Simulation summary

According to LDA+U, rhombohedral LuNbC2 in R-3m has a volume of 12 Å³ per atom.
At the PBE+D3(BJ) level, trigonal Hf2ZrS6 in P-3m1 (+1.5% [1-100] uniaxial strain) shows a volume of 22 Å³ per atom.
According to PET-OMat-S (machine-learned potential), CeRu2Si2 in I4/mmm has a volume of 17 Å³ per atom. Experimentally, it has a volume of 17.15 Å³/atom (diffraction).
At the GFN1-xTB (tight binding) level, NbW3S6Se2 in P3m1 shows a volume of 17 Å³ per atom.
At the MACE-MPA-0+D3(BJ) (machine-learned potential) level, hexagonal AlB3P4 in P-6m2 (remark: doubtful: it relaxed to a cell whose proportions differ from the given one's by over 8%) shows a volume of 16 Å³ per atom.
According to PET-OMat-S (machine-learned potential), Cr2OSe in R-3m (remark: not the ground state) has a volume of 15 Å³ per atom.
According to DFT (PBE), tetragonal Ba2TiSnO6 in P4mm has a volume of 14 Å³ per atom.
According to SevenNet-l3i5 (machine-learned potential), half-Heusler MgPtSb in F-43m has a volume of 21 Å³ per atom.
At the DFT (PBE) level, trigonal Ti3Pt3Ge2Si in P3m1 (+1% equibiaxial strain in (0001)) shows a volume of 18 Å³ per atom.
At the DFT-LDA level, In2Ga2SeTe3 in Fmm2 shows a volume of 27 Å³ per atom.
According to DFT (PBEsol), rhombohedral SrZrO3 in R3m has a volume of 14 Å³ per atom. When SrZrO3 (Pnma) is measured, the volume is 13.79 Å³/atom (diffraction).
According to rev-vdW-DF2, half-Heusler ScPdSb has a volume of 21 Å³ per atom.
According to rigid-ion Morse (force field), rhombohedral ZnSiO3 in R32 (+1.5% [11-20] uniaxial strain) has a volume of 9 Å³ per atom. In the lab, unstrained ZnSiO3 (C2/c) shows a volume of 11.05 Å³/atom (diffraction).
According to DFT (PBE), CdZnO2 in P3m1 has a volume of 15 Å³ per atom.
According to DFT (PBEsol), hexagonal BaFeO3 in P63/mmc has a volume of 13 Å³ per atom. Measurements on BaFeO3 (R3m) find a volume of 13.08 Å³/atom (293 K, diffraction).
According to DFT (PBE), orthorhombic ZrVMn in Imma (-0.75% [010] uniaxial strain) has a volume of 15 Å³ per atom.